When filled skutterudite LaRu4As12 (Im-3) is calculated with PBE, the V/N is 18.7 Å³ per atom.
Experiment gives unstrained SrTiO3 (perovskite, Pm-3m) a band gap of 3.25 eV (ellipsometry). We ran PBEsol+U on cubic SrTiO3 (Pm-3m) (+1.5% uniaxial strain along [001], other dimensions held) and found that its theoretical band gap Eg is 2.03 eV.
We ran r2SCAN on ordered Sb₀.₅P₀.₅AsAl (I4̄m2) (at 2 GPa) and found that its DOS within ~0.2 eV of EF is 0.308 states/eV per atom.
When CsGaF4 (I-4m2) is calculated with PBEsol, the V/N is 19.7 Å³ per atom.
We ran PBE on Mg₂Sn (Fm3̄m) (same cell size and shape as Mg₂Pb) and found that its average nearest-neighbour interatomic distance is 2.994 angstrom and its avg. NN distance at the Sn site (8 neighbors) is 2.994 angstrom.
We ran SevenNet-0 (machine-learned potential) on GeBi₂STe₃ (Imm2) and found that its E_form is -0.10 eV/atom.
Experimentally, Mg2Si (Fm-3m) has a formation enthalpy of -67 kJ/mol. We ran PBEsol on cubic Mg₂Si and found that its E_form is -0.16 eV/atom.
When WTa₃O₈ (Pmmm) is calculated with PBE, the crystal density is 9.980 g/cm^3, the average nearest-neighbour interatomic distance is 2.022 angstrom, the lattice parameter along the a axis is 2.845 angstrom, the lattice parameter b is 7.063 angstrom, the cell length c is 7.076 angstrom and the avg. NN distance at the Ta site (6 neighbors) is 2.060 angstrom.